Calculated properties

Task: estimate the DFT-r2SCAN result for fcc copper.
Answer: D(E) averaged from about 0.2 eV below to about 0.2 eV above EF 0.285 states/eV per atom, average Fermi velocity 11.42 10⁵ m/s, Drude ħω_p (rms average over x, y and z) 9.268 eV and (ρλ)_avg over directions 6.571 10⁻¹⁶ Ω m²
Experiment gives it a plasma energy of 9.3 eV (optical constants).

Q: What does DFT-PBE give for SrZn₂Sb₂ (P3̄m1)?
A: The D(E) averaged from about 0.2 eV below to about 0.2 eV above EF is 0.043 states/eV per atom.

Q: What does DFT-PBEsol give for FeSi-type TcSi?
A: The D_calc is 7.916 g/cc, the mean nearest-neighbour (NN) spacing is 2.380 angstrom, the lattice constant a is 4.728 angstrom and the mean bond length between the Tc site and its 13 nearest neighbours is 2.705 angstrom.
In experiments on TcSi (P213), the density is 7.848 g/cm³ (X-ray) and a = 4.755 Å (FeSi type).

Task: estimate the AM05 result for Ta₂NbN₃ (R32) (+3.6% biaxial strain parallel to (0001)).
Answer: volume per atom 11.3 A^3/atom

Task: estimate the DFT-PBEsol result for TaWMo₂ (P2/m).
Answer: resistivity ρ at 300 K 4.0 uOhm cm

Q: What does DFT-r2SCAN give for rock-salt titanium mononitride?
A: The volume per atom is 9.5 A^3/atom.
Experiment gives it a volume of 9.49 Å³/atom (diffraction).

Q: What does PET-MAD-S 1.6 (machine-learned potential) give for Ga₃BP₄ (P4̄3m)?
A: The volume per atom is 17.8 A^3/atom.

Q: What does GFN1-xTB (tight binding) give for wurtzite GaN (P63mc) (-3% uniaxial strain along [0001])?
A: The volume per atom is 12.7 A^3/atom.
Measurements on unstrained GaN (P63mc) find a volume of 11.52 Å³/atom (diffraction).

Q: What does DFT-PBEsol give for KNO₃ (potassium nitrate) (R3m) (pressure: 8 GPa)?
A: The calculated band gap is 2.93 eV.

Task: estimate the DFT-r2SCAN result for ZrTaC₂ (P4/mmm).
Answer: ab-plane electron-phonon resistivity at 300 K 22.55 uOhm cm, phonon contribution to the c-axis resistivity at 300 K 17.08 uOhm cm, electron-phonon coupling strength λ 0.700 and electron mean free path at 300 K 5.423 nm

Q: What does DFT-PBEsol give for AgCuSi (P6₃/mmc)?
A: The D(E) averaged from about 0.2 eV below to about 0.2 eV above EF is 0.312 states/eV per atom, the elastic constant C11 is 190.4 GPa, the elastic constant C12 is 120.4 GPa, the elastic constant C13 is 100.5 GPa, the elastic constant C33 is 135.3 GPa and the elastic constant C44 is -3.91 GPa.

Q: What does DFT-r2SCAN give for CdP₂O₆ (cadmium metaphosphate) (P3̄1m)?
A: The harmonic mean of the directional hole effective masses is 1.354 m0.

Q: What does HSE06@PBE give for GaBr₃ (gallium(III) bromide) (R3̄c)?
A: The calculated smallest valence-to-conduction band gap at the same k-point is 1.595 eV.

Task: estimate the DFT-PBE result for BN (boron nitride) (F4̄3m).
Answer: VRH Poisson's ratio 0.119, empirically predicted hardness HV 57.71 GPa, vL (polycrystal) 15.98 km s⁻¹, vt (polycrystal) 10.51 km s⁻¹ and θD from elastic constants 1890 K
In the lab, it shows a Poisson's ratio of 0.12 (cubic), a Vickers hardness of 66 GPa, a longitudinal speed of sound of 16420 m/s (zincblende, orientational average, from measured elastic moduli), a transverse speed of sound of 10780 m/s (zincblende, orientational average, from measured elastic moduli) and a Debye temperature of 1700 K (zincblende).

Q: What does DFT-PBEsol give for Ti₂RuCu (P4/mmm) (remark: without LO-TO splitting)?
A: The highest phonon wavenumber at q = 0 (without LO–TO splitting) is 321 1/cm.

Task: estimate the DFT-PBEsol result for Nb3Sb (Pm-3n).
Answer: Hill shear modulus 90.51 GPa, E_Hill 234.1 GPa, elastic constant C11 339.8 GPa, elastic constant C12 112.7 GPa, elastic constant C44 77.72 GPa and VRH Poisson's ratio 0.293